When orthorhombic Ag₂MgSr (No. 62) is calculated with r2SCAN+rVV10, the volume is 25.0 A^3/atom.
When rhombohedral CeNdS₂ (No. 166) is calculated with r2SCAN+rVV10 (remark: 4f moments left out), the net spin moment is 0.00 μB/atom.
When the (101̄0) surface plane of hexagonal GdInPd (No. 189) is calculated with DFT-r2SCAN, the surface energy γ is 1.25 J m-2.
We ran r2SCAN+rVV10 on cubic AlF₆K₃ and found that its volume is 15.3 A^3/atom.
When a Zn interstitial defect (Znᵢ) in hexagonal N₂ScTa (No. 194) is calculated with DFT-r2SCAN, the change in total magnetization of the cell upon insertion of one Zn atom is 0.00 μ_B.
We ran an estimate of Ce³⁺'s light (r2SCAN+U ΔSCF and a learned potential's force constants, scaled to measurement) on Ba4HfO6 (R-3c) (site: Ba1) and found that its est. Ce(III) 5d-to-4f transition energy in emission is 1.92 eV.
We ran HSE06, as a correction to r2SCAN+rVV10 on the (112̄0) surface plane of rhombohedral Ba₄Nb₂O₁₂W (No. 160) (remark: a learned potential puts a cut that couldn't be used 0.38 J/m² lower) and found that its HSE06 depth of the valence band maximum below the vacuum level is 7.39 eV and its E_vac − EC (HSE06) is 3.21 eV.
When a C interstitial defect (Cᵢ) in orthorhombic Hg₂MgS₃ (No. 44) is calculated with r2SCAN+rVV10, against HSE06's band edges, the deepest defect level measured from the nearest band edge is 0.77 eV.
When monoclinic As₂Ni₅O₁₂ (No. 12) is calculated with DFT-r2SCAN, the modulus of elasticity in shear is 63 GPa and the elastic modulus is 161 GPa.
We ran DFT-PBEsol on hexagonal Cr₂Ge₃Ti₃ (No. 193) and found that its volume is 14.1 A^3/atom.
When orthorhombic Ca₃Ga₂Ir₂ (No. 57) is calculated with DFT-r2SCAN, the minimum anti-site pair energy is 0.74 eV.
When monoclinic O₈Te₃Zn₂ (No. 15) is calculated with DD-r2SCANH with spin-orbit coupling, the calculated bandgap is 5.69 eV. Measurements on it find a band gap of 3.75 eV (single crystal, optical absorption).
When rutile GeO2 (P42/mnm) is calculated with HSE06 with spin-orbit coupling, the offset of the lowest direct bandgap above the fundamental bandgap (HSE06 hybrid functional with spin–orbit interaction) is 0.00 eV and the HSE06 energy gap without minus with spin-orbit interaction is 0.00 eV.
When the (510) surface plane of monoclinic CoGe (spin-restricted) is calculated with DFT-r2SCAN, the E_vac − EF is 4.80 eV.
When monoclinic KMo₂O₈Pr (No. 15) is calculated with the study of doping limits (r2SCAN, against HSE06's band edges), the n-type pinning energy below the CBM is 0.16 eV and the p-type doping limit above the VBM is 1.84 eV.
When tetragonal MnPd₆Sb (No. 123) is calculated with DFT-r2SCAN, the volume is 15.5 A^3/atom.
We ran r2SCAN+rVV10 on the (211) surface plane of perovskite-type BCeRh₃ and found that its surface energy γ is 2.37 J m-2.
When the (100) surface of ZrTi2N (Cmmm) (sites: 1) is calculated with RPA, on RPBE's structures, the RPA adsorption energy of F is -2.63 eV.
We ran DFT-r2SCAN on tetragonal Bi₂ClDyO₄ (No. 123) and found that its volumetric mass density is 8.45 g/cm^3 and its signed distance to the hull of all other phases (positive above) is -82 meV per atom.
When orthorhombic MoN₂Y (No. 62) is calculated with DFT-r2SCAN, the degree of elongation of the equilibrium particle shape is 1.07, the flatness of the equilibrium crystal habit is 1.03, the area fraction of the dominant facet family in the Wulff shape is 24 %, the average surface energy γ_avg of the Wulff particle is 1.872 J m-2, the nanoparticle formation energy (size 5 nm) is -1.135 eV per atom and the Wulff shape sphericity Ψ is 0.95.
When monoclinic Mo₁₁Ta₅ (No. 6) is calculated with DFT-r2SCAN, the bulk elastic modulus is 252 GPa.
We ran DFT-r2SCAN on monoclinic Au₂F₈Mg (No. 14) and found that its formation energy from the elements is -1.92 eV per atom.
When tetragonal In₂NSr₄ (No. 141) is calculated with r2SCAN+rVV10, the modulus of elasticity in shear is 27 GPa and the elastic modulus is 65 GPa.
We ran r2SCANh on orthorhombic C₂GaV₅ (No. 71) and found that its formation energy from the elements is -0.53 eV per atom.
When monoclinic BaLiLuS₃ (No. 12) is calculated with DFT-HSE06, the calculated bandgap is 2.65 eV.
When K2Pd3P2 (Cmcm) is calculated with DFT-r2SCAN, the volumetric mass density is 4.54 g/cm^3, the signed distance to the hull of all other phases (positive above) is 82 meV per atom, the cohesive energy is 3.43 eV per atom and the total density of states (TDOS) at EF is 0.39 per eV per atom.
We ran DFT-HSE06 on monoclinic BiLa₃S₆ (No. 11) and found that its calculated minimum direct energy gap is 1.82 eV and its calculated fundamental gap including spin–orbit effects is 1.75 eV.
When orthorhombic CCo₂GaGd₂ (No. 71) is calculated with DFT-r2SCAN (remark: the magnetic order is undecided), the maximum local magnetic moment is 7.01 μ_B, the magnetization is 0.00 T, the magnitude of the spin polarization at the Fermi level is 0.00 % and the energy of the lowest non-ferromagnetic order relative to the ferromagnetic state is -1 meV per magnetic atom.
When Sr3AlSbO7 (I4mm) is calculated with a search for surface states (r2SCAN) (remark: may differ on a face or cut of like energy; a learned potential puts a cut that couldn't be used 0.22 J/m² lower), the calculated energy depth to which empty surface states extend into the bandgap is 0.62 eV, the calculated intrusion of filled surface bands into the bulk gap is 0.14 eV and the calculated combined extension of occupied and unoccupied surface states into the gap is 0.76 eV.
When tetragonal Cs₃O₈Ta (No. 121) is calculated with DFT-HSE06, the calculated minimum direct energy gap is 5.58 eV.
We ran DFT-r2SCAN on orthorhombic Co₂Er₂Sn (No. 71) and found that its volume is 19.4 A^3/atom.
We ran r2SCAN, from the Fermi surface on hexagonal Al₃C₄Zr₂ (No. 194) and found that its ⟨ωp⟩ is 3.79 eV.